DFT results

| Formula | Space group | Case | Theory | ΔEf [eV atom⁻¹] | measured |
|---|---|---|---|---|---|
| chalcopyrite LiGaTe₂ | - | - | r2SCAN, corrected for spin-orbit coupling | -0.7 | - |
| monoclinic SmNbO₄ | - | - | BLYP | -3.3 | - |
| FeB-type YNi | - | structure relaxed at the r²SCAN level | RPA | -0.4 | - |
| xenotime TbPO₄ | - | - | BLYP | -3.1 | formation enthalpy -1969 kJ/mol (powder, 298.15 K, oxide-melt solution calorimetry) |
| RhGa₃ intermetallic | P4₂/mnm | - | PBE+D3 | -0.4 | formation enthalpy -179 kJ/mol (by direct synthesis calorimetry) |
| BaCuTeF | P4/nmm | - | BEEF-vdW | -2.0 | - |
| perovskite RbMnF3 | Pm-3m | - | DFT (LDA) | -2.6 | - |
| ZrS3 | P21/m | - | r2SCAN0 | -1.5 | formation enthalpy -619.8 kJ/mol (powder, assessed value from Chemical Thermodynamics of Zirconium) |
| ferberite (FeWO₄) | P2/c | - | DFT (LDA) | -2.0 | formation enthalpy -274.1 kcal/mol (298 K) |
| Bi₂O₂Se | I4/mmm | - | DFT-PBE | -0.9 | formation enthalpy -438 kJ/mol (give or take 0.035, at 298 K, from decomposition pressures) |
| lanthanum boride (LaB₄) | P4/mbm | - | DFT-PBEsol | -0.6 | - |
| Ru2Si3 | Pbcn | - | revTPSS | -0.7 | - |
| TmNi2B2C | I4/mmm | - | HSE06+D3 | -0.6 | - |
| scheelite-type CaMoO4 | I41/a | - | r2SCAN+D4 | -2.8 | formation enthalpy -1546 kJ/mol (tetragonal, 298 K) |
| Nowotny–Juza LiZnN | - | - | r2SCAN+rVV10 | -0.4 | formation enthalpy -137 kJ/mol (powder, high-temperature oxide melt drop solution calorimetry) |
| C15 ZrV₂ | Fd3̄m | - | MS2 | 0.1 | - |
| FeB-type TiSi | Pnma | - | PET-MAD (a learned potential that was trained on r2SCAN), at its own relaxed structure and not DFT's | -0.8 | formation enthalpy -164.6 kJ/mol (298 K) |
| ε-CoSi | - | - | PBE0 | -0.4 | formation enthalpy -100.5 kJ/mol (cubic) |
| ilmenite NaBiO3 | R-3 | - | optB88-vdW | -1.3 | - |
| LuFe2O4 | R-3m | - | B3LYP | -2.5 | - |
| cotunnite-type PbBr₂ | Pnma | - | r2SCAN+rVV10 | -1.1 | formation enthalpy -278.7 kJ/mol, or -0.9628 eV/atom (standard enthalpy quoted from a thermochemical table) |
| CsBiGeS₄ | P2₁/c | - | vdW-DF3-opt2 | -0.7 | - |
| YbCl2 | Pbca | - | r2SCAN0 | -2.8 | formation enthalpy -191.1 kcal/mol (298 K) |
| NiAs-type NiS | - | - | MS2 | -0.5 | formation enthalpy -92.8 kJ/mol, or -0.481 eV/atom (NiAs type, 298 K) |